Experimentally, Au5Ba (P6/mmm) has a volume of 21.23 Å³/atom (diffraction). At the PET-OMAD-S (machine-learned potential) level, hexagonal Au₅Ba (P6/mmm) shows a volume of 22.3 Å³ per atom.